Computed values

* F<sub>6</sub>K<sub>2</sub>MgMn in C2/m, (110)-oriented surface, d<sub>slab</sub> = 12.4 Å: PBE largest spin moment on one atom 4.138 μB
* CdIrO<sub>6</sub>Sr<sub>3</sub> in R-3c: HSE06 largest spin moment on one atom 0.460 μB
* NbO<sub>4</sub>V in P2<sub>1</sub>/c, (010)-oriented surface, d<sub>slab</sub> = 4.7 Å: PBEsol largest spin moment on one atom 1.282 μB
* bct C in I4/mmm, neutral C vacancy, 32-atom cell: PBE largest spin moment on one atom 0.316 μB
* InSbNi2O6 in R3: LDA (remark: not the ground state) largest spin moment on one atom 1.535 μB [lab value: ordered moment = 1.89 μB (for Ni, at 1.7 K, by neutron diffraction, on a powder)]
* CrCuS<sub>2</sub> in R3m, (11-20)-oriented surface, d<sub>slab</sub> = 6.9 Å: PBE largest spin moment on one atom 2.811 μB
* Fe<sub>3</sub>Sn in P6<sub>3</sub>/mmc, (0001)-oriented surface, d<sub>slab</sub> = 6.4 Å: PBEsol largest spin moment on one atom 2.299 μB
* Ge<sub>3</sub>N<sub>8</sub>Si<sub>2</sub>Sn in C2, neutral germanium vacancy (site 1 of 2), 28-atom simulation cell: PBEsol (remark: doubtful) largest spin moment on one atom 0.559 μB
* MgCdTe2 in P3m1, Bi substituting for Te (next to 3 Cd and 1 Mg), 1 in 18: PBE largest spin moment on one atom 0.210 μB
* corundum O<sub>3</sub>V<sub>2</sub> in R-3c: LDA largest spin moment on one atom 1.110 μB [lab value: ordered moment = 1.2 μB (for V)]
* AlN in R-3m, neutral aluminum vacancy, 32-atom simulation cell, +0.8% equibiaxial strain parallel to (111): PBEsol largest spin moment on one atom 0.063 μB
* Hf3Fe3Pb2Ge in P-6: MS2 largest spin moment on one atom 1.752 μB
* ZnMnS2 in P3m1: PBEsol largest spin moment on one atom 4.224 μB
* La3Sc2InN6 in P3m1, neutral N vacancy (site 6 of 6), 36-atom cell: PBE largest spin moment on one atom 0.054 μB
* AlGaNP in R3m, neutral phosphorus vacancy, 28-atom simulation cell: AM05 largest spin moment on one atom 0.322 μB
* K<sub>2</sub>MoO<sub>4</sub> in P-1, substitutional barium on the potassium site (site 2 of 2), on 1 of 8 sublattice sites: r²SCAN (remark: doubtful: two programs disagree under PBEsol) largest spin moment on one atom 0.640 μB